ZrRhSn (P-62c): theory against experiment

Lattice constant c. Calculations give 7.296 Å with r2SCAN meta-GGA. Experiment gives 7.218 Å (X-ray diffraction).

Lattice constant a. Calculations give 7.353 Å with r2SCAN meta-GGA. Measurements give 7.342 Å (X-ray diffraction).